DFT results

Formula & Symmetry & experimental value & Theory & Result \\
\hline
Ca2MgAl2 & Immm & - & DFT (r2SCAN) & ρλ along the worst axis 29.5 ×10⁻¹⁶ Ω m² \\
cubic Fr2AgInCl6 (francium silver indium chloride) & Fm-3m & - & r2SCAN+rVV10 & electron effective mass for density of states calculations 0.30 m_0; effective density of states in the conduction band at 300 K 4.1e+18 per cm³; E$_{CB2}$ − E$_{CB1}$ 3.87 eV; effective mass of holes 0.85 m_0; density-of-states mass m$_{d}$* for holes 5.2 m_0; effective density of states in the valence band at 300 K 2.9e+20 per cm³ \\
PbCo$_{2}$SbO$_{6}$ & R3 & - & r2SCAN+U & m$_{e}$* 7.70 m_0 \\
monoclinic UI2Br2 & C2/c & - & r2SCAN+rVV10 & m$_{e}$* 5.00 m_0 \\
Co(CH4N2S)2(SCN)2 & P-1 & - & r2SCAN+rVV10 & bulk modulus B 23 GPa \\
intermetallic SrAg$_{4}$Al$_{9}$ & I4/mcm & - & DFT (r2SCAN) & imaginary part of the interband dielectric function at 0.5 eV 135; imaginary part of the interband dielectric function at 0.75 eV 85; imaginary part of the interband dielectric function at 1 eV 58; imaginary part of the interband dielectric function at 1.25 eV 44; imaginary part of the interband dielectric function at 1.5 eV 34; imaginary part of the interband dielectric function at 2 eV 25 \\
PdAsO$_{4}$·H$_{2}$O & C2/c & - & DFT (r2SCAN) & antiferromagnetic transition temperature 47 K; magnetic ordering temperature in the mean-field approximation 208 K; asymptotic Curie temperature -226 K; energy width of the spin-wave spectrum 105 meV; maximum magnon velocity v$_{max}$ 64 km s⁻¹; minimum magnon velocity v$_{min}$ 8.6 km s⁻¹ \\
CuGeTeO$_{6}$ & C2/c & - & DFT (r2SCAN) & elastic stiffness constant C$_{11}$ 299 GPa; elastic stiffness constant C$_{12}$ 146 GPa; elastic stiffness constant C$_{13}$ 53.0 GPa; elastic stiffness constant C$_{22}$ 293 GPa; elastic stiffness constant C$_{23}$ 45.7 GPa; elastic stiffness constant C$_{33}$ 157 GPa \\
Li$_{3}$Nd$_{2}$HoS$_{6}$ (lithium neodymium holmium sulfide) & C2/m & - & DFT (r2SCAN) & electron m* at 3° relative to the a–b plane normal 0.54 m_0; effective mass of electrons in the plane perpendicular to that direction 0.46 m_0 \\
intermetallic BaSrCaAg & P4mm & - & DFT (r2SCAN) & minimum Ca–Ag interatomic distance 3.21 angstrom; minimum Ba–Ag interatomic distance 3.55 angstrom; nearest-neighbour Sr–Sr distance 4.00 angstrom \\
intermetallic Sc$_{4}$Ir$_{2}$Ga & R$\bar{3}$m & - & DFT (r2SCAN) & imaginary part of the interband dielectric function at 3 eV 12; imaginary part of the interband dielectric function at 5 eV 12 \\
CsMnCrF$_{6}$ (cesium manganese chromium fluoride) & P312 & - & r2SCAN+U shifted to the HSE06 gap & lowest photon energy with direct absorption coefficient α$_{dir}$ ≥ 1 μm⁻¹ 5.07 eV; computed onset energy in excess of the band gap E$_{g}$ 0.02 eV; lowest photon energy with direct absorption coefficient α$_{dir}$ ≥ 10 μm⁻¹ 8.25 eV; linear absorption coefficient (direct transitions, 589 nm) 0.00 per μm; ideal solar cell efficiency for a 0.5 μm thick absorber with direct absorption only 0.0 % \\
Sc4PSeS2 & P2/m & - & DFT (r2SCAN) & cell volume per atom 18.6 A^3/atom \\
NaAc$_{2}$PtO$_{6}$ (sodium actinium platinum oxide) & P2$_{1}$/c & - & DFT (r2SCAN) & computed band gap of the insulating spin channel 3.14 eV \\
Ca2Lu2CSb2 & I4/mmm & - & r2SCAN+rVV10 & computed bandgap energy 0.00 eV \\
NiPt(CN)$_{6}$ & Fm$\bar{3}$m & - & DFT (r2SCAN) & largest local spin moment inside an integration sphere 1.69 μB \\
Cs$_{3}$Ta$_{2}$Ni$_{3}$S$_{8}$ (cesium tantalum nickel sulfide) & C2 & - & r2SCAN+rVV10 & computed bandgap energy 0.22 eV \\
KTlIn$_{2}$Cl$_{4}$ (potassium thallium indium chloride) & P2/m & - & r2SCAN+rVV10 & energy above the hull (EAH) 86 meV per atom; cohesive energy of the solid 3.05 eV/atom; density 4.05 g/cm^3; formation energy with SOC -1.294 eV/atom \\
intermetallic Zr$_{5}$TaRh$_{6}$ & C2/m & - & DFT (r2SCAN) & shear modulus 57.6 GPa; Young's modulus E 156 GPa; lateral contraction ratio ν 0.36; density 9.74 g/cm^3; modulus of hydrostatic compression 181 GPa; universal anisotropy index (5G_V/G$_{R}$ + K$_{V}$/K$_{R}$ − 6) 0.92 \\
ThCuAsO & P4/nmm & - & hybrid DFT (HSE06) & computed band gap with SOC 0.00 eV \\
Ti6FeCo5 & Cmmm & - & r2SCAN + spin-orbit coupling & magnetocrystalline anisotropy constant 0.0037 MJ/m³; E$_{MCA}$ 0.0006 meV per magnetic atom; total spin magnetisation (μ₀M_spin) 0.33 T \\
PdTe$_{2}$ (palladium telluride) & Pnnm & PdTe2 (P-3m1): plasma energy = 4.5 eV (roughly, in the basal plane, at a low temperature, from the optical conductivity's spectral weight, on a single crystal) & r2SCAN+rVV10 & bare Drude plasma energy 4.20 eV; minimum principal-axis bare plasma energy ħω_p,min 3.68 eV; energy of the lowest-lying plasmon 16.98 eV; −ε$_{1}$/ε$_{2}$ at 633 nm 0.44; solar absorptance α$_{s}$ (opaque) 39 %; daylight transmission at 10 nm thickness 36 % \\
AcAgCl$_{4}$ (actinium silver chloride) & C2/m & - & r2SCAN+rVV10 & cell volume per atom 27.2 A^3/atom \\
intermetallic LaCoSn$_{2}$Bi & P4/mmm & - & r2SCAN+rVV10 & magnitude of C$_{Q}$(Co) 82.0 MHz; highest Co NQR frequency 17.6 MHz; tin electric field gradient (V$_{zz}$) -45.1 ×10²¹ V/m²; Sn-site field-gradient asymmetry parameter 0.55; bismuth electric field gradient (V$_{zz}$) 42.9 ×10²¹ V/m²; Bi-site field-gradient asymmetry parameter 0.00 \\